DFT results

1. V6CN2 in P312: GGA-PBEsol energy of formation -0.96 eV/atom
2. K2TaNbO6 in R3m, +4.5% biaxial strain in the (0001) plane, other dimensions held: GGA-PBE energy relative to the unstrained cell 40.02 meV/atom, mean in-plane stress, positive in tension 9.617 GPa
3. TaPO in P21/c: MACE-MPA-0 (machine-learned potential) volume 14.4 Å³/atom
4. GeTiO3 in Pm-3m: mBJ hole mass (harmonic mean over directions) 0.514 m_e
5. Al3V2As3 in R32: PET-OMat-S (machine-learned potential) energy of formation -0.04 eV/atom
6. PbSiGe2 in P-4m2: r²SCAN bulk modulus 58 GPa
7. Si3C in R3m, -3% uniaxial strain along [0001]: GGA-PBEsol (remark: doubtful: the k-mesh, or the interpolation on it, may be too coarse) volume 14.3 Å³/atom
8. NiAs-type PtSn, -1% uniaxial strain along [11-20]: MACE-MPA-0 (machine-learned potential) lowest optical phonon at the zone centre (negative if imaginary) 77.43 cm⁻¹
9. SrBaZr2O6 in P4/mmm, +2.25% shear strain between [001] and [100]: GGA-PBEsol mean distance to the nearest neighbour 2.239 Å, shortest distance from Sr to its first shell of neighbours 2.853 Å, longest distance from Sr to its first shell of neighbours 2.953 Å
10. bcc iron in Im-3m: rev-vdW-DF2 net moment 2.14 μB/atom; vs lab value: saturation moment per atom = 2.219 μB (bcc, extrapolated to 0 K)
11. hafnium dioxide (HfO2) in P42/nmc: GGA-PBE (remark: without LO-TO splitting) top optical phonon 658 cm-1; vs lab value: HfO2 (P21/c): highest zone-centre phonon = 773 cm⁻¹ (Raman scattering)
12. Ba4HfZrTi2O12 in I4/mmm, -0.5% biaxial strain in the (001) plane: PET-OMat-S (machine-learned potential) energy relative to the unstrained cell 0.705 meV/atom, mean in-plane stress, positive in tension -1.637 GPa
13. EuZnAlP2 in P21/m: SevenNet-l3i5 (machine-learned potential) (remark: doubtful: it relaxed to a cell whose proportions differ from the given one's by over 8%) energy of formation -0.74 eV/atom
14. MnFeCo3Ni3 in P-4m2, -1% biaxial strain in the (001) plane: SevenNet-0 (machine-learned potential) volume 10.9 Å³/atom
15. YAlN2 in I41/amd, on the lattice of YScN2: GGA-PBEsol (remark: without LO-TO splitting) top optical phonon 490 cm-1
16. CaSnO2 in Pmma: GGA-PBEsol highest zone-centre vibration of the computed cell 434.1 cm⁻¹, hole mass (harmonic mean over directions) 0.454 m_e
17. CsFe2In9 in Cmmm: GGA-PBE largest spin moment on one atom 1.740 μB
18. LaMnAu2 in P4/mmm: DFT-LDA density of states within about 0.2 eV of the Fermi level 0.675 states/eV per atom, mean Fermi velocity 4.299 10⁵ m/s, spin polarisation near the Fermi level -25.76 %, largest spin moment on one atom 3.832 μB
19. beta-iron monoboride, +1.5% uniaxial strain along [010]: GGA-PBE net moment 0.58 μB/atom; vs lab value: unstrained FeB (Pnma): saturation moment per atom = 0.56 μB (extrapolated to 0 K)
20. GeSiO4 in Cmmm, at 3 GPa: GGA-PBEsol calculated band gap 3.27 eV
21. Mg14CuMnO16 in P4/mmm, -0.8% biaxial strain in the (001) plane: MACE-MPA-0 (machine-learned potential) energy relative to the unstrained cell 1.018 meV/atom, mean in-plane stress, positive in tension -2.160 GPa
22. omega-titanium: GGA-PBEsol density of states within about 0.2 eV of the Fermi level 0.945 states/eV per atom, mean Fermi velocity 2.320 10⁵ m/s
23. AlBSb2 in C2/m: DFT-LDA volume 20.8 Å³/atom
24. ZrWC2 in R-3m: LDA (VWN) calculated band gap 0.00 eV